Computed values

[revPBE] tantalum nickel sulfide (Ta2NiS5) [Cmcm] (remark: it relaxed far from the starting structure): atomic volume = 28.6 Å3/atom
[rev-vdW-DF2] cerium tetraboride (CeB4) [P4/mbm]: atomic volume = 10.4 Å3/atom [measured: volume = 10.64 Å³/atom (diffraction)]